DFT results

A (0001) slab of β-Si3N4 (P63/m, No. 176) (5.9 Å film) was studied in LDA, where its ionization energy equals 6.59 eV.
Within PBE, a (11-20) slab of rhombohedral Ir1 Ru1 Si4 (R-3m, No. 166) (4.0 Å film) is found to have an average nearest-neighbor distance of 2.380 Å, a film thickness (nucleus to nucleus) of 2.121 Å and a min. internuclear distance of 2.367 Å.
Within PBE, VTaNbC3 (Imm2) is found to have a volume of 10.6 Å^3/atom.
Within r2SCAN, Al is found to have a volume of 15.9 Å^3/atom. Experimentally, Al (Fm-3m) has a volume of 16.60 Å³/atom (diffraction).
Within r2SCAN, a neutral Se vacancy (next to 1 Ga and 3 In) in ScInGa2Se6 (P-3m1) (40-atom cell, from the pure elements) (remark: doubtful: it includes the strain energy of another functional's geometry) is found to have an E_f of 1.19 eV.
Within r2SCAN, the point defect S_N (next to 3 Sn and 1 Zn) in rhombohedral N2 Sn1 Zn1 (R3m, No. 160) (1 in 14) is found to have a length of lattice vector a of 3.447 Å, a c-axis length of 16.69 Å, an average distance from the impurity site to the 4 nearest atoms of 2.445 Å and a change in average atomic volume of 4.974 %.
Within r2SCAN, monoclinic H2 Li1 N1 O3 (P21/c, No. 14) is found to have a calculated minimum direct band gap of 3.178 eV.
orthorhombic Ge1 Ru2 Si1 (Pmn21, No. 31) was studied in PBE (remark: doubtful: it includes the strain energy of another functional's geometry), where its E_form equals -0.36 eV atom⁻¹.
The point defect N_C (next to 3 Mo and 1 Si) in hexagonal C2 Mo1 Si1 (P63mc, No. 186) (1 in 16) was studied in PBE (remark: doubtful: the average over energy may be far from the value at the Fermi level itself, and can even change the other way), where its density of states within about 0.4 eV of the Fermi energy equals 0.515 states/eV per atom.
monoclinic Cd2 I1 P3 (C2/c, No. 15) was studied in PBE+D3(BJ), where its calculated minimum direct band gap equals 1.562 eV. In experiments on Cd2 I1 P3 (Cc), the band gap is 1.83 eV.
Within r2SCAN, Ti2N2O (Cc) (remark: doubtful) is found to have an electron effective mass m* of 1.52 m_e.
Within PBE, rhombohedral C1 N1 Nb1 Ti1 (R3m, No. 160) is found to have an E_form of -1.11 eV atom⁻¹.